Calculated properties

DFT-HSE06 predicts that BaSc2Zn2 (space group Cmmm) has a theoretical band-gap energy of 0.00 eV.

r2SCAN-L predicts that MoWO4 (space group P-42_1m) has a theoretical band-gap energy of 0.00 eV.

DFT-HSE06 predicts that C7Si9 (space group R3m) has a theoretical band-gap energy of 0.00 eV.

optPBE-vdW predicts that K2Li4PSb (space group Pmm2) has a theoretical band-gap energy of 0.79 eV.

DFT-HSE06 gives BaZrO3 (space group I4/mcm) (-1.5% biaxial strain in the (001) plane) a theoretical band-gap energy of 4.89 eV. Measurements on BaZrO3 (Pm-3m) find an optical gap of 4.76 eV (assuming an indirect gap, at an unstated temperature, from a Tauc plot of transmission, on a single crystal).

DFT-r2SCAN gives CoRhO4 (space group P2/m) a theoretical band-gap energy of 0.00 eV.

HSE06+D3(BJ) predicts that Ga4Al4TeSe7 (space group P3m1) (+2% uniaxial strain along [11-20]) has a theoretical band-gap energy of 1.09 eV.

DFT-r2SCAN predicts that Ti3Mo3Al2 (space group Pmm2) has a theoretical band-gap energy of 0.00 eV.

rSCAN gives Al2Se2ClBr (space group Cm) a theoretical band-gap energy of 3.76 eV.

TASK gives AlSb (space group F-43m) ((110)-plane biaxial strain: -0.75%) a theoretical band-gap energy of 2.00 eV. Experiment gives unstrained AlSb (cubic, F-43m) a band gap of 1.62 eV (298 K).

DFT-HSE06 predicts that LuCr2Si2 (space group I4/mmm) has a theoretical band-gap energy of 0.00 eV.

GW (G0W0 from HSE06) predicts that AuBS2 (space group P2_1) (at the lattice parameters of AgBS2) has a theoretical band-gap energy of 1.77 eV.

DFT-HSE06 predicts that AuCu2Al (space group Pmmm) has a theoretical band-gap energy of 0.00 eV.

mBJ+SOC gives ThOsH6 (space group R-3m) a theoretical band-gap energy of 2.14 eV.

DFT-HSE06 gives Mg2AgInSe4 (space group I-42m) (under 3 GPa) a theoretical band-gap energy of 2.35 eV.

DFT-HSE06 predicts that AgCuSc2Se4 (space group I-42m) has a theoretical band-gap energy of 2.34 eV.

HISS+SOC gives K2ZnPbO4 (space group P2/m) (at the lattice parameters of K2CdPbO4) (remark: doubtful: the k-points may have missed a band edge, or a crossing of bands) a theoretical band-gap energy of 3.22 eV.

DFT-HSE06 predicts that Sn5SSe2Te2 (space group I4mm) has a theoretical band-gap energy of 0.30 eV.

DFT-HSE06 gives Mg2ZnO3 (space group I4/mmm) (ε = +2.4% along [110], all other strain components zero) a theoretical band-gap energy of 4.17 eV.

GLLB-SC gives Sr3PCl3 (space group Pm-3m) a theoretical band-gap energy of 3.69 eV.

DFT-HSE06 predicts that Sr2CaSb2 (space group Cmc2_1) has a theoretical band-gap energy of 1.68 eV.

DFT-HSE06 predicts that InGa4P5 (space group R3m) has a theoretical band-gap energy of 2.02 eV.

DD-RSH-CAM predicts that SiGe7 (space group P-4m2) (at 2 GPa) has a theoretical band-gap energy of 0.79 eV.

DFT-HSE06 gives Y3Te2Se (space group P-3m1) a theoretical band-gap energy of 0.00 eV.